Simulation summary

Formula  Space group  Case  Functional  Remark  Result  measured
Mg-Au-Al compound MgAuAl4  C2/m  -  DFT-PBEsol  -  volume per atom 17 Å³/atom  -
Cd3MgS2Se2  R3m  -  DFT-PBEsol  -  computed lowest direct band-gap energy E_dir 0.824 eV  -
LaLuCu2O2S2  P4mm  -  DFT (r2SCAN)  -  hole effective mass (harmonic mean over directions) 0.878 m₀  -
Hf-Ru-Co compound Hf3Ru2Co  P4/mmm  -  PET-OMat-S (machine-learned potential)  -  elastic stiffness constant C44 69.00 GPa; Hill-averaged Poisson ratio 0.302; polycrystalline P-wave velocity 4.624 km s⁻¹; transverse acoustic velocity v_T in polycrystalline form 2.460 km s⁻¹; Debye temperature from elastic constants 320.6 K  -
GaCuSeTe  I212121  biaxial ε_∥ = +2.4%, (100) plane  hybrid DFT (HSE06)  -  computed lowest direct band-gap energy E_dir 1.044 eV; strain-induced change in total energy 6.181 meV per atom; average of the two in-plane principal stresses (tension taken as positive) 1.774 GPa  GaCuSeTe (I-42d): band gap = 1.5 eV (film, optical transmittance and reflectance)
La-Au-Zn-Ga compound LaAuZnGa2  I-4m2  -  DFT-PBEsol  -  volume per atom 20 Å³/atom  -
skippenite (Bi2Se2Te)  R-3m  -  rev-vdW-DF2  -  lowest zone-centre optic mode frequency (negative when imaginary) 41.54 cm^-1; average κ_L at 300 K 1.775 W/(m·K); κ_L perpendicular to c at 300 K 2.168 W/(m·K); κ_L,c(300 K) 0.988 W/(m·K); orientation-averaged phonon thermal conductivity at 300 K for isotopically pure material 1.784 W/(m·K)  thermal conductivity = 1.45 W/(m K) (total, n-type), thermal conductivity = 1.45 W/(m K) (n-type), thermal conductivity = 1.45 W/(m K) (n-type, conductivity 8.3e4 S/m)
Cs2S  Fm-3m  -  LDA+SOC  -  computed E_gap 1.7 eV  -
Cu3Al3SiSe8  P-4  -  WC  -  hole effective mass (harmonic mean over directions) 0.528 m₀  -
strontium tin oxide SrSnO3  R-3  -  r2SCAN+rVV10  -  computed E_gap 3.5 eV  SrSnO3 (Pnma): band gap = 4.16 eV
WMo  Fd-3m  -  hybrid DFT (HSE06)  -  DOS within ~0.2 eV of E_F 0.341 states/eV per atom  -
Li2CuVS3Se  Cm  -  DFT-PBEsol  -  static dielectric constant 5  -
AlS  C2/m  -  rVV10  -  highest Gamma-point phonon wavenumber of the calculated cell 481.0 cm^-1  -
ZnGa2SnN4  I-42m  -  DFT-PBEsol  -  heat of formation -0.3 eV per atom  -
barium selenide BaSe2  C2/c  -  DFT (r2SCAN)  -  volume per atom 34 Å³/atom  volume = 33.10 Å³/atom (diffraction)
Lu-Ta-Ru compound LuTa2Ru3  P4/mmm  -  PBEsol+SOC  -  DOS within ~0.2 eV of E_F 0.795 states/eV per atom  -
Sr-Zn compound Sr3Zn4  Immm  -  DFT-PBEsol  -  bulk modulus B 30 GPa  -
platinum germanide PtGe2  Pnnm  biaxial ε_∥ = -2%, (001) plane  PET-OMAD-S (machine-learned potential)  -  volume per atom 17 Å³/atom  unstrained PtGe2 (Pnnm): volume = 17.39 Å³/atom (diffraction)
Ba4SSe3  Cmmm  +1.2% biaxial strain in the (100) plane  DFT (r2SCAN)  -  volume per atom 36 Å³/atom  -
copper aluminum telluride CuAlTe2  Pm  at 1 GPa  r2SCAN+D3(BJ)-ATM+SOC  -  volume per atom 25 Å³/atom  -
GaAlIn2B2P6  P1  -  DFT (LDA)  doubtful: it includes the strain energy of another functional's geometry  heat of formation -0.2 eV per atom  -
NbVW2  Cmmm  -  DFT (r2SCAN)  -  DOS within ~0.2 eV of E_F 0.723 states/eV per atom; Fermi-surface average of v_F 5.310 10⁵ m/s; direction-averaged ω_p 6.991 eV; product of resistivity and electron mean free path, averaged over directions 7.158 10⁻¹⁶ Ω m²  -
indium copper hafnium selenide InCuHfSe3  Cmcm  -  DFT-PBEsol  -  lowest zone-centre optic mode frequency (negative when imaginary) 33.63 cm^-1; average κ_L at 300 K 0.882 W/(m·K); orientation-averaged phonon thermal conductivity at 300 K for isotopically pure material 0.891 W/(m·K)  -
lithium gold bromide Li4AuBr5  R3m  -  DFT (r2SCAN)  -  computed lowest direct band-gap energy E_dir 1.711 eV  -